Experimentally, H1 In1 O2 (Pmn21) has an optical gap of 3.7 eV (at an unstated temperature, by diffuse reflectance, on a powder). At the HSE06@PBE level, the (100) face of H1 In1 O2 (#31) (8.2 Å film) shows a calculated E<sub>g</sub> (direct) of 3.130 eV. At the PET-OMAD-S (machine-learned potential) level, CsPbBrCl2 (P4/mmm) shows a ΔE<sub>f</sub> of -1.5 eV atom⁻¹. At the DFT-PBEsol level, a S<sub>Cl</sub> center in Cd2 Cl1 P1 (#160) (under +2.4% of biaxial strain in the (0001) plane (on the ordered crystal's own axes), 1 in 7) (remark: doubtful) shows a length of lattice vector c of 20.13 angstrom and a volume change per atom of 0.173 %. According to DFT (LDA), CoNi3Si2 (P21/m) has a DOS near E<sub>F</sub> (about ±0.4 eV) of 0.502 states/eV per atom. According to PET-OMat-S (machine-learned potential), Co3NiCu (Imm2) has a shear modulus (VRH average) of 84.42 GPa and an E<sub>Hill</sub> of 219.3 GPa. According to DFT-PBE, a neutral Zn vacancy (site 1 of 5) in ZnS (Cm) (30-atom cell) has an average outward movement of the atoms coordinating the defect site of -0.035 angstrom and a largest displacement magnitude among host-lattice atoms of 0.077 angstrom. At the SCAN level, Si2N2O (Cmc21) shows a calculated bandgap energy of 5.6 eV. At the PW91 level, the (010) face of B1 Fe1 Ni1 (#46) (10.0 Å film) shows a net spin moment of 0.7 μB per atom. According to DFT-r2SCAN, a Mg<sub>Sc</sub> center in Os2 Sc1 (#194) (1 in 12) has a ΔE<sub>sub</sub> of 1.5 eV. At the DFT-PBE level, Ga2AlInO6 (R3) (remark: doubtful) shows a directional harmonic mean hole mass ⟨1/m<sub>h</sub>*⟩⁻¹ of 1.492 m_0. According to vdW-DF-cx, Ni2 Pt1 (#10) has a net spin moment of 0.5 μB per atom. At the DFT-r2SCAN level, Ta2WCN2 (Pm) shows a DOS near E<sub>F</sub> (about ±0.4 eV) of 0.144 states/eV per atom. In the lab, bulk Ga2O3 (β, C2/m) shows a smallest direct gap of 4.9 eV (ARPES). At the DFT-PBE level, the (100) face of beta-gallia (#12) (17.9 Å film) shows a calculated E<sub>g</sub> (direct) of 2.275 eV. At the r²SCAN+SOC level, vacancy-ordered double perovskite caesium hexachloroplatinate shows a directional harmonic mean hole mass ⟨1/m<sub>h</sub>*⟩⁻¹ of 4.682 m_0. At the PBE+D3(BJ) level, As1 Se7 Sn2 Ti2 (#8) (close pair) shows a minimum As–As separation of 2.514 angstrom. At the DFT-PBEsol level, the (11-20) face of Cd4 Hg1 S5 (#160) (6.2 Å film) shows a calculated bandgap energy of 1.5 eV.